Compound  Space group  lab value  Functional  Result
hexagonal diamond silicon  P6$_3$/mmc, #194  Si (Fd-3m): shear modulus 66.5 GPa, Young's modulus 179 GPa (single crystal, 298 K, whisker)  GFN1-xTB (tight binding)  Voigt–Reuss–Hill shear modulus 44.78 GPa; VRH Young's modulus 113.8 GPa; elastic constant C$_{11}$ 150.7 GPa; elastic constant C$_{12}$ 53.46 GPa; elastic constant C$_{13}$ 41.77 GPa; elastic constant C$_{33}$ 171.1 GPa
TlTaO$_4$  Cmc2$_1$, #36  -  HSE06@PBE  calculated minimum direct band gap 2.137 eV